In the lab, bulk In0.5Ga0.5Sb (alloy, F-43m) shows a band gap of 0.34 eV. Calculations on orthorhombic ordered In0.5Ga0.5Sb(100) (Pmn21, #31) (11.1 Å slab) with r2SCAN yield a calculated lowest direct bandgap of 0.862 eV.
Calculations on an ultrathin sheet of rhombohedral SiSb2Te4 (R-3m, #166) (number of layers: 2) with HSE06 yield a calculated lowest direct bandgap of 0.695 eV and a hole effective mass mh* harmonically averaged over directions of 0.222 mₑ.
With HISS, we obtain for an ultrathin sheet of monoclinic PdSnSe4 (C2/m, #12) (number of layers: 2) a calculated lowest direct bandgap of 1.565 eV.
Calculations on monoclinic scandium oxyfluoride(010) (7.7 Å slab) with PBEsol yield a calculated lowest direct bandgap of 2.734 eV.
Calculations on NaO (P63/mmc) with HISS yield a calculated lowest direct bandgap of 5.019 eV.
With HSE12s, we obtain for a (001) film of MgCd4O5 (about 9 Å thick, with Ca for the outermost Cd) a calculated lowest direct bandgap of 3.424 eV.
In experiments on RhTeCl (C2/m), the band gap is 0.7 eV (295 K, transmission EELS excitation onset). Calculations on monoclinic RhTeCl (C2/m, #12) with HSE06+D3(BJ) yield a calculated lowest direct bandgap of 1.719 eV.
In the lab, GaP0.5As0.5 (alloy, F-43m) shows a smallest direct gap of 2.04 eV (polycrystal, 1e+17 carriers per cm³, 300 K, electroreflectance). With r2SCAN, we obtain for monoclinic ordered GaP0.5As0.5(010) (P21/m, #11) (17.6 Å slab) a calculated lowest direct bandgap of 1.006 eV.
With r2SCAN, we obtain for a thin film exposing the (11-20) face of barium hexafluorotitanate (~7 Å thick, outermost F replaced by Cl) a calculated lowest direct bandgap of 3.058 eV.
As measured, bulk GaS (P63/mmc) has a smallest direct gap of 2.8 eV (298 K, approximate one-photon absorption edge). Calculations on an ultrathin sheet of monoclinic gallium(II) sulfide (C2/m, #12) (1L) with LDA yield a calculated lowest direct bandgap of 2.333 eV.
With vdW-DF-C09, we obtain for cubic SrCaSi(110) (F-43m, #216) (10.4 Å slab) a calculated lowest direct bandgap of 0.697 eV.
With mBEEF, we obtain for the (010) surface of FrZnI3 (Cmc21) (7.4 Å film) a calculated lowest direct bandgap of 3.900 eV.
With HSE06+D3(BJ), we obtain for an ultrathin sheet of hexagonal Te2Se (P63mc, #186) (number of layers: 4) (remark: doubtful: the gap is so narrow that the bands may be crossed or inverted) a calculated lowest direct bandgap of 0.331 eV.
With HISS, we obtain for rhombohedral YScAl2N4(11-20) (R3m, #160) (4.7 Å slab) a calculated lowest direct bandgap of 2.571 eV.
Calculations on trigonal Cd3HgS2Te2(11-20) (P3m1, #156) (6.5 Å slab) with BEEF-vdW yield a calculated lowest direct bandgap of 1.516 eV.
Calculations on a thin film exposing the (100) face of Fr2SnI4 (approximately 12 Å thick, indexed in the ordered unit cell, with Cl on the outermost I sites) with HSE06 yield a calculated lowest direct bandgap of 2.199 eV.